Q: What does HSE06 give for MgIn₂SeSTe₂ (P1, #1)?
A: The calculated band gap is 1.95 eV.

Q: What does GW (G₀W₀@r²SCAN) give for Al5Ga3N4P4 (P1)?
A: The calculated band gap is 1.33 eV.

Q: What does LAK give for the (010) Ag₂ClBr surface (Fmm2, #42) (d_slab = 5.9 Å)?
A: The calculated band gap is 2.45 eV.

Task: estimate the HSEsol result for the (110) neptunium(IV) oxide surface (Fm3̄m, #225) (d_slab = 9.4 Å).
Answer: calculated band gap 2.07 eV
Measurements on NpO2 (Fm-3m) find an optical gap of 2.85 eV (give or take 0.1, at room temperature, by optical absorption, on an epitaxial film).

Task: estimate the HSE12s result for the (010) surface of Ni5As2 (Ibam) (11.2 Å film).
Answer: calculated band gap 0.00 eV

Task: estimate the r²SCAN+rVV10 result for Ba₄SbI₅ (C2/m, #12).
Answer: calculated band gap 1.65 eV

Q: What does r²SCAN+rVV10 give for SnSi₃ (Imm2, #44)?
A: The calculated band gap is 0.33 eV.

Q: What does HSE06 give for CaCu₄Sb₂ (P4₂/mnm, #136)?
A: The calculated band gap is 0.00 eV.

Q: What does sX-LDA give for bismuth orthoborate (P2₁/c, #14)?
A: The calculated band gap is 4.08 eV.

Task: estimate the PBEsol result for U₂Pt₂In (P4/mbm, #127) (remark: not the ground state).
Answer: calculated band gap 0.00 eV
In experiments on it, the band gap is 0 eV (U3Si2 type, a metal, no gap).

Q: What does SCAN+rVV10 give for Y₂LuScO₆ (P6̄m2, #187)?
A: The calculated band gap is 3.51 eV.

Q: What does AM05 give for a (112̄0) thin film of Mg₄PtPdGe₂ (≈9-Å-thick layer)?
A: The calculated band gap is 0.00 eV.